DFT results

Calculations on KH3Cu2S2O10 (C2/m, No. 12) with WC yield a largest local spin magnetic moment μ_spin of 0.604 Bohr magnetons. With PBEsol, we obtain for RbInBr2 (C2/c) a volume per atom of 37 A^3/atom. With PBEsol+DMFT, we obtain for a (100)-oriented surface of HfNb4N5 (I4/m, No. 87) (3.5 Å thick) a largest long-lived d-shell local moment in the paramagnetic state of 0.067 Bohr magnetons, an instantaneous d-shell moment (maximum over sites) of 1.565 Bohr magnetons and a QP mass enhancement of 1.058. Measurements on LaNi2AsN (Cmcm) find a band gap of 0 eV (metallic, no gap). Calculations on LaNi2AsN (Cmcm) with r²SCAN yield a calculated E_gap of 0.0 eV. Calculations on neutral carbon at an interstitial site in SrIn6Ga2 (P4/mmm, No. 123) (relative to the pure elements, supercell of 36 atoms) with PBEsol (remark: doubtful) yield an E_form of 2.8 eV. Calculations on a bismuth-on-titanium substitution in Ti2GaN MAX phase (site fraction 1/16) with r²SCAN yield a ΔE_sub of 5.6 eV. Calculations on CoPd2 (Immm, No. 71) with PET-OMat-S (machine-learned potential) yield a lowest zone-center optical phonon frequency (negative if imaginary) of 125.6 1/cm. Calculations on a neutral mercury antisite on the zinc site (next to 2 S and 2 Se) in Hg2Zn2S3Se (Pm, No. 6) (32-atom supercell) with r²SCAN yield a calculated largest spacing between adjacent energy levels near the Fermi level of 0.585 eV and a calculated energy separation between the highest filled and lowest empty states of 0.585 eV. Calculations on BaSrBi4O12 (C2/m, No. 12) with PBEsol (remark: doubtful) yield a hole conductivity effective mass (directional harmonic mean) of 3.913 m₀. With r²SCAN, we obtain for Cr substituting for Nb in A15 Nb3Al (Pm-3n) (1 in 24) a ΔE_sub of 0.4 eV. Calculations on a (110)-oriented surface of CoPS (Pmn2_1, No. 31) (13.3 Å thick) with SCAN+rVV10 (remark: doubtful: it includes the strain energy of another functional's geometry) yield an E_surf of 1.3 J/m2. Calculations on a (110)-oriented surface of MgPb4S4Se (C2/m, No. 12) (11.6 Å thick) with HSE06 yield a calculated smallest valence-to-conduction band gap at the same k-point of 1.948 eV. Calculations on a neutral vacancy on the copper sublattice in HfTiNi2Cu2Ga2 (P-4m2, No. 115) (32-atom supercell) with r2SCAN+rVV10+SOC yield a DOS near EF (about ±0.4 eV) of 0.458 states/eV per atom. Calculations on As3Se2SCl3 (R3) with PBEsol+D3 yield an electron band mass of 0.32 m₀. With MACE-MPA-0 (machine-learned potential), we obtain for SrTiSn2O6 (P4mm, No. 99) a volume per atom of 14 A^3/atom. Calculations on an arsenic-on-phosphorus substitution in YFe2GeP (I4mm, No. 107) (site fraction 1/5) with HSE06 yield a ΔE_sub of 1.0 eV.